Calculated properties

tetragonal AgAl2Co (P4/mmm), no spin by PBE → N(E) within ~0.4 eV of EF 0.487 states/eV per atom
WO3 (Pm-3m), +1.6% uniaxial strain along [001] by LDA (remark: without LO-TO splitting) → maximum zone-center phonon frequency (no LO-TO splitting) 602 cm^-1
LiMgPdSn-type CoFeMnSi by MACE-MPA-0 (machine-learned potential) → GH 80.96 GPa, Young's modulus (Voigt–Reuss–Hill average) 207.5 GPa, elastic stiffness constant C11 205.5 GPa, elastic stiffness constant C12 135.1 GPa, elastic stiffness constant C44 139.9 GPa, ν_VRH 0.282
trigonal PtS2Se2W (P3m1) by LDA (remark: doubtful) → N(E) within ~0.2 eV of EF 0.174 states/eV per atom
tetragonal strontium chloride (P4_2/mnm), on the lattice of CaCl2 by PBE → minimum optical phonon frequency ω_min at the Γ point (imaginary modes negative) -67.99 cm^-1, orientationally averaged electronic relative permittivity εr,∞ 2.770, long-wavelength refractive index n∞ averaged over polarisation directions 1.664, optical birefringence (extraordinary minus ordinary) 0.027; vs expt.: unstrained SrCl2 (Fm-3m): refractive index 1.65 (at 589 nm); unstrained SrCl2 (fluorite, Fm-3m): electronic permittivity 2.72 (low temperature)
rock-salt BaS (Fm-3m), at 0.5 GPa by PBE → V/N 33 Å^3/atom; vs expt.: BaS (Fm-3m) at ambient pressure: volume 32.58 Å³/atom (diffraction)
monoclinic Au3KS2 (C2/m) by LDA → calculated direct gap Eg,dir 1.152 eV
hafnium diselenide, two-dimensional (2D) nanosheet, on the lattice of HfS2 by PET-OMAD-S (machine-learned potential) (remark: without LO-TO splitting) → maximum zone-center phonon frequency (no LO-TO splitting) 231 cm^-1
Ca3SiO (Pm-3m) by LDA (remark: without LO-TO splitting) → maximum zone-center phonon frequency (no LO-TO splitting) 384 cm^-1
Ge2P3Si, two-dimensional (2D) nanosheet, +3% biaxial strain in its plane by HSE06@PBE → ionization energy 6.0 eV
cubic Fe6Gd12Sn (Im-3) by PBE+U → unit-cell parameter a 9.892 Å
tetragonal Pd2Si2Y (I4/mmm) by SCAN → calculated electronic band gap 0.0 eV; vs expt.: band gap 0 eV (a metal, no gap)
monoclinic Ag5In3O4 (C2/m) by SCAN → N(E) within ~0.4 eV of EF 0.199 states/eV per atom
Ge3Hf3N8 (Cc) by SevenNet-0 (machine-learned potential) → ΔEf -0.8 eV/atom
trigonal cesium hexafluorostannate (P-3m1) by PBE → elastic stiffness constant C33 24.69 GPa, elastic stiffness constant C44 7.10 GPa, ν_VRH 0.312, longitudinal wave speed cL in a polycrystal 2.577 km s⁻¹, vt (polycrystal) 1.346 km s⁻¹, Debye temperature from elastic constants 163.3 K
diamond-cubic germanium by Tersoff (force field) → bulk modulus 76 GPa; vs expt.: bulk modulus 77.2 GPa